C6H18Cl4P2Re (P21/c): calculated and measured properties

Volume. Calculations give 11.39 Å³/atom with r²SCAN+rVV10. Experiment gives 11.84 Å³/atom (213 K, diffraction).